Computed values

Sc5O [C2/c] was studied in r²SCAN, where its elongation of the Wulff shape equals 1.03, its flatness of the crystal's equilibrium form equals 1.04, its dominant facet family's share of the equilibrium crystal shape (ECS) area equals 17 %, its weighted surface energy γ̄ (Wulff shape) equals 1.25 J/m2, its formation energy E_f of 5 nm NPs equals -0.781 eV atom⁻¹ and its degree of sphericity of the equilibrium crystal habit equals 0.96. Within r2SCAN+D4, Y2BiO2 [I4/mmm] is found to have a modulus of rigidity of 38 GPa and an E of 97 GPa. Within r²SCAN, AgAu2 [P2/m] (no spin) is found to have a ρ of 15.95 g/cm^3, a cohesion energy of 3.29 eV atom⁻¹ and a DOS at EF of 0.244 per eV per atom. Within r2SCAN+rVV10, Ga7P7H3Cl3 [Pmn21] is found to have a K0 of 38 GPa. Within r²SCAN, CaY2HfCON2 [P4/nmm] is found to have a magnetic moment per atom of 0.00 μ_B/atom. Within r2SCAN+rVV10, KVN2 [Cmce] is found to have a V/N of 16.7 Å3/atom. the ZrNi3P3(107) surface [I4/mmm] (no spin) was studied in r²SCAN, where its WF equals 4.60 eV. Within r²SCAN, BaNbSiN [P4/nmm] is found to have a ρ of 4.85 g/cm^3, an energy above the convex hull of competing phases of 314 meV/atom, a cohesion energy of 5.15 eV atom⁻¹ and a DOS at EF of 0.32 per eV per atom. BaCu4Se3 [P4/mmm] was studied in r²SCAN, where its K0 equals 69 GPa. Ru8Al16H [Pmm2] (no spin) was studied in r²SCAN, where its enthalpy of formation equals -0.68 eV atom⁻¹. dirubidium selenide [Pnma] was studied in r²SCAN, where its ρ equals 3.54 g/cm^3, its energy above the convex hull of competing phases equals 11 meV/atom and its cohesion energy equals 2.59 eV atom⁻¹. As measured, Rb2Se (Fm-3m) has a density of 3.22 g/cm³ and a cohesive energy of 2.78 eV per atom (heats of formation). ScNi4Sn [F-43m] (compare: elements) was studied in LDA, where its volume in the local-density approximation equals 12.72 Å3/atom and its E_form calculated within the LDA equals -0.469 eV atom⁻¹. When it is measured, the volume is 13.67 Å³/atom (diffraction). Within r²SCAN, NaPt8 [C2/m] is found to have a magnetic moment per atom of 0.00 μ_B/atom. HfNbO4 [I-4m2] was studied in r²SCAN, where its calculated direct band gap equals 0.52 eV. YHfSb [P4/nmm] was studied in r²SCAN, where its average energy of a set of vacancies equals 2.03 eV. Within r2SCAN+U, Ag8Ru8O27 [P-4m2] is found to have a calculated E_gap of 0.00 eV. Within r²SCAN, SrCa2Al2N4 [Pnna] is found to have a modulus of rigidity of 55 GPa and an E of 140 GPa. Cs2La2Ti3O10 [P21/c] was studied in r²SCAN, where its calculated direct band gap equals 2.72 eV. NiTh5O8 [P-3m1] was studied in r²SCAN (remark: the magnetic order is undecided), where its largest site-resolved magnetic moment equals 0.09 μB, its saturation magnetisation μ_0M_s equals 0.03 T and its abs(P(EF)) equals 20 %. Within r²SCAN, the ScVRu2(211) surface [P4/mmm] is found to have a WF of 3.66 eV. Within r²SCAN, Cs4BaCaH8 [Cmmm] is found to have a r2SCAN electronic dielectric constant of 2.98. Within r²SCAN, Na7GdBe8GaO4(AsO4)7 [C2] is found to have a K0 of 66 GPa. Within HSE06, Y2ZrO5 [Cmcm] is found to have a calculated direct band gap of 5.95 eV. Within r2SCAN+U+rVV10, a (010) slab of sodium cuprate(III) [Pmmn] is found to have a γ_surf of 0.34 J/m2.